Calculated properties

BTO (BaTiO<sub>3</sub>) (space group Pm-3m), in the SrTiO<sub>3</sub> lattice by WC => calculated band gap E<sub>g</sub> 1.93 eV [observed: unstrained BaTiO3 (Pm-3m): band gap 3.41 eV (thermal gap from high-temperature equilibrium conductivity (above 600 C), conductivity minimum vs PO2)]
hafnia (HfO<sub>2</sub>) (space group P4<sub>2</sub>/nmc), -2% equibiaxial strain in (110) by GGA-PBEsol => calculated band gap E<sub>g</sub> 4.43 eV [observed: unstrained HfO2 (phase not stated): band gap 6.0 eV]
Li<sub>5</sub>TaO<sub>5</sub> (space group C2/m) by HSE => calculated band gap E<sub>g</sub> 5.23 eV
wurtzite indium antimonide, +2% equibiaxial strain in (0001) by AM05 => calculated band gap E<sub>g</sub> 0.00 eV [observed: unstrained InSb (zinc blende, F-43m): band gap 0.23 eV (literature experimental data extrapolated to 0 K)]
BST50 (BaSrTi<sub>2</sub>O<sub>6</sub>) (space group P4/mmm) by GGA-PBE => calculated band gap E<sub>g</sub> 1.85 eV [observed: Ba0.5Sr0.5TiO3 (alloy, Pm-3m): optical gap 3.2 eV (film, spin-coated at 8000 rpm on Si(100), annealed 850 C, reflectance Tauc plot)]
B3 zinc oxide by B3LYP => calculated band gap E<sub>g</sub> 2.68 eV [observed: band gap 3.27 eV (zinc blende)]
ScPb<sub>2</sub>NbO<sub>6</sub> (space group Pmm2), uniaxially strained by -1.6% along [010] by HSE03 => calculated band gap E<sub>g</sub> 3.19 eV [observed: unstrained ScPb2NbO6 (alloy, Pm-3m): band gap 3.2 eV (optical absorption edge)]
wurtzite aluminum antimonide (space group P6<sub>3</sub>mc), +1.5% equibiaxial strain in (0001) by r²SCAN+D3(BJ) => calculated band gap E<sub>g</sub> 1.16 eV [observed: unstrained AlSb (F-43m): band gap 1.68 eV (27 K)]